Compound; Space group; Theory; Volume [Å³/atom]; measured
Ga2Ce3B12; Cmmm, no. 65; DFT (r2SCAN); 12.1; -
ScMnO4; I41/amd, no. 141; r²SCAN+U; 11.5; -
CoSb2O4; P42/mbc, no. 135; r²SCAN+U; 15.5; -
K2LiCoBr6; Fm-3m; r²SCAN+rVV10; 26.3; -
EuPO3; P-3m1, no. 164; r²SCAN+rVV10; 13.7; -
CrMn2Br6; Pnnm, no. 58; r²SCAN+U+rVV10; 26.3; -
ThCa2F8; I4/mmm, no. 139; PBE0; 15.6; -
Co3ZrB2; R-3m, no. 166; DFT (r2SCAN); 10.0; Co3ZrB2 (P6/mmm): volume = 10.39 Å³/atom (diffraction)
AgAsO3; R-3; DFT (r2SCAN); 11.9; AgAsO3 (Pca21): volume = 13.57 Å³/atom (diffraction)
CoCs3I5; P63, no. 173; DFT-PBE; 53.8; CoCs3I5 (Pnma): volume = 47.30 Å³/atom (diffraction)
La4N2S3; C2/m, no. 12; DFT-PBE; 25.4; -
AuKSb; Cmcm, no. 63; DFT (r2SCAN); 32.6; -